| compound | space group | case | method | remark | result | experiment |
|---|---|---|---|---|---|---|
| LuHAt2 | P6_3/mmc, No. 194 | at 2 GPa | PET-MAD-S 1.6+D3(BJ) (machine-learned potential) | without LO-TO splitting | top zone-centre optical mode 943 cm^-1 | - |
| Ta2O5 | Cmmm, No. 65 | initial space group P2/m | LDA | - | theoretical minimum direct band gap 2.674 eV | Ta2O5 (Amm2): band gap = 4.0 eV (powder, diffuse reflectance) |
| AlCd3ScO6 | R3m, No. 160 | - | r²SCAN | - | theoretical energy gap 1.07 eV | - |
| ScGeSbTe4 | R3m, No. 160 | under biaxial strain of +3% in the (0001) plane, other dimensions fixed | r2SCAN+rVV10 | - | average nearest-neighbor distance ⟨dNN⟩ 2.930 angstrom; minimum first-shell distance around Ge 2.848 angstrom; largest Ge–ligand distance in the first coordination shell 2.848 angstrom | - |